Computed values

PBE run on Mo2IrB6 (space group Cmcm) finished: volume = 9.4 Å³/atom
r²SCAN run on Sr2NiSbO6 (space group I4/m) finished: volume = 12.1 Å³/atom
r2SCAN+U run on KZnCrF6 (space group R-3m) finished: volume = 13.7 Å³/atom
r2SCAN+rVV10 run on CdI2-type HfS2 finished: volume = 22.4 Å³/atom
r2SCAN+U run on Be4CrO5 (space group P42/mmc) finished: volume = 7.7 Å³/atom
optB86b-vdW run on 2H-NbSe2 (space group P63/mmc) finished: volume = 21.5 Å³/atom [experimental value: volume 21.44 Å³/atom (diffraction)]
r2SCAN+U run on NaCrO2(SO4) (space group C2/m) finished: volume = 12.5 Å³/atom
r²SCAN run on NbIn8S (space group P-3m1) finished: volume = 24.8 Å³/atom
PBE run on InF3 (space group Im-3), nonmagnetic calculation finished: volume = 17.0 Å³/atom [experimental value: InF3 (R-3c): volume 15.19 Å³/atom (diffraction)]
r²SCAN run on Li4MnO2F3 (space group C2/m) finished: volume = 8.5 Å³/atom
r²SCAN run on Na2BaMnO4F (space group I4/mcm) finished: volume = 13.9 Å³/atom
r²SCAN run on LiGe (space group I41/a) finished: volume = 17.1 Å³/atom [experimental value: volume 17.23 Å³/atom (293 K, diffraction)]
r²SCAN run on CoPd2Te2 (space group Ibam) finished: volume = 18.4 Å³/atom
r²SCAN run on ScCu4Au (space group F-43m) finished: volume = 13.7 Å³/atom
r2SCAN+U run on YMn2PdO6 (space group Cmmm) finished: volume = 11.3 Å³/atom
PBE run on Fe2F5 (space group C2/c) finished: volume = 12.6 Å³/atom